- orthorhombic Ba₃MgSn₂ (No. 72): r²SCAN r2SCAN band gap without spin-orbit coupling 0.40 eV
- monoclinic (CO₂)(Cl₂) (No. 12): r²SCAN r2SCAN band gap without spin-orbit coupling 3.27 eV
- monoclinic Cu₂CdSnSe₂S₂ (No. 5): r²SCAN r2SCAN band gap without spin-orbit coupling 0.12 eV
- monoclinic RbAlP₂S₇ (No. 5): r²SCAN r2SCAN band gap without spin-orbit coupling 2.95 eV
- tetragonal PaI₄Cl (No. 87): r²SCAN r2SCAN band gap without spin-orbit coupling 1.38 eV
- orthorhombic ZrGeF₆ (No. 67): r²SCAN r2SCAN band gap without spin-orbit coupling 4.86 eV
- rhombohedral KBiTe₂ (No. 166): r²SCAN r2SCAN band gap without spin-orbit coupling 1.46 eV
- Na3Li2IO6 (C2/m): r²SCAN r2SCAN band gap without spin-orbit coupling 3.05 eV
- half-Heusler YNiSb: r²SCAN r2SCAN band gap without spin-orbit coupling 0.40 eV
- triclinic CuTiPS₅ (No. 2): r²SCAN r2SCAN band gap without spin-orbit coupling 0.73 eV
- monoclinic La₂TeO₅ (No. 14): r²SCAN r2SCAN band gap without spin-orbit coupling 3.14 eV
- trigonal RbKZn₂Sb₂ (No. 164): r²SCAN r2SCAN band gap without spin-orbit coupling 1.03 eV
- monoclinic Tl₂Ca₃Br₈ (No. 12): r²SCAN r2SCAN band gap without spin-orbit coupling 4.60 eV
- Rb2ZnCl4 (Pnma): r²SCAN r2SCAN band gap without spin-orbit coupling 5.23 eV
- rhombohedral La₂ZnSnO₆ (No. 148): r²SCAN r2SCAN band gap without spin-orbit coupling 3.74 eV
- orthorhombic RbScCl₄ (No. 60): r²SCAN r2SCAN band gap without spin-orbit coupling 4.47 eV
- monoclinic C₁₆H₁₀CrO₆S (No. 11): r²SCAN r2SCAN band gap without spin-orbit coupling 2.17 eV
- monoclinic KBSe₃ (No. 9): r²SCAN r2SCAN band gap without spin-orbit coupling 1.69 eV
- monoclinic C₁₆H₁₆N₆ (No. 14): r²SCAN r2SCAN band gap without spin-orbit coupling 0.89 eV
- tetragonal Cs₂Hg₂GeBr₄ (No. 139): r²SCAN r2SCAN band gap without spin-orbit coupling 0.15 eV
- monoclinic P₂Se₂O₉ (No. 9): r²SCAN r2SCAN band gap without spin-orbit coupling 3.38 eV
- orthorhombic InIrS (No. 31): r²SCAN r2SCAN band gap without spin-orbit coupling 0.39 eV
- monoclinic C₁₄H₁₈Cl₂N₂Pt (No. 14): r²SCAN r2SCAN band gap without spin-orbit coupling 2.99 eV
- Zn5Se4S (R3m): r²SCAN r2SCAN band gap without spin-orbit coupling 1.89 eV; vs expt.: ZnS0.2Se0.8 (P63mc): band gap = 2.84 eV (nanostructure, UV-vis absorption edge)
- triclinic Cd(H₂PO₃)₂·H₂O (No. 2): r²SCAN r2SCAN band gap without spin-orbit coupling 5.82 eV
- monoclinic C₆HOF₅ (No. 14): r²SCAN r2SCAN band gap without spin-orbit coupling 3.46 eV
- NaSc2PaS6 (R3): r²SCAN r2SCAN band gap without spin-orbit coupling 2.11 eV
- monoclinic MgZrSe₃ (No. 11): r²SCAN r2SCAN band gap without spin-orbit coupling 0.84 eV
- triclinic CsGeTaS₅ (No. 2): r²SCAN r2SCAN band gap without spin-orbit coupling 1.23 eV; vs expt.: CsGeTaS5 (triclinic): band gap = 1.99 eV
- orthorhombic TlV₂SbO₈ (No. 62): r²SCAN r2SCAN band gap without spin-orbit coupling 3.34 eV
- orthorhombic zinc selenate (No. 62): r²SCAN r2SCAN band gap without spin-orbit coupling 3.08 eV
- orthorhombic Na₂Mg₂NiH₆ (No. 62): r²SCAN r2SCAN band gap without spin-orbit coupling 1.96 eV